Calculated properties

1. SrGeP2O8 [C2/m], +2.4% biaxial strain in the (001) plane, other dimensions held: HSE06 hybrid DFT computed band gap 5.98 eV
2. ScAg3As2O8 [C2/m]: DD-PBE0 computed band gap 3.09 eV
3. L12 Fe3Ga, ε = +1.5% along [111], all other strain components zero: HISS computed band gap 0.00 eV
4. intermetallic AgAuNiSn [P3m1], external pressure of 2.5 GPa: HSE06 hybrid DFT computed band gap 0.00 eV
5. C4H7I2NS2 [Cc], ε = +2.4% along [010], all other strain components zero: DFT (PBEsol) computed band gap 2.25 eV
6. Li2MoTe4 (lithium molybdenum telluride) [I-42m], external pressure of 3 GPa: r²SCAN+rVV10 computed band gap 0.00 eV
7. delta-GaSe [P63mc]: DFT-LDA computed band gap 0.80 eV; vs measured: GaSe (P63mc): band gap 3.5 eV (film, 1 layer, 77 K, scanning tunnelling spectroscopy)
8. PuIr3B2 (plutonium iridium boride) [P6/mmm], (0001)-plane biaxial strain: +2.4%: HSE12s computed band gap 0.00 eV
9. intermetallic Zr2IrRu3 [R-3m], (0001)-plane biaxial strain: +0.75%: PBEsol+DMFT computed band gap 0.00 eV
10. hexagonal zirconium(II) oxide [P-62m], external pressure of 5 GPa: HSE06 hybrid DFT computed band gap 0.00 eV
11. CsTlIn2ICl3 [P1], P1 ordered phase, 45% dissimilar pairs: DFT (PBEsol) computed band gap 2.19 eV
12. In4Ga3AlP8 (indium gallium aluminum phosphide) [P-4m2]: DFT-LDA computed band gap 0.91 eV
13. C10H20MgO12 [P-1]: DD-r²SCANH computed band gap 6.19 eV
14. hexagonal SrNiO3 [P63/mmc], at 3 GPa: TASK computed band gap 1.71 eV
15. NbTi2O6 (niobium titanium oxide) [P312]: DFT-LDA computed band gap 0.00 eV
16. HfSnS3Se [Cm], under uniaxial strain of -2.4% in the [010] direction: HSE06+D3(BJ) (remark: doubtful) computed band gap 0.33 eV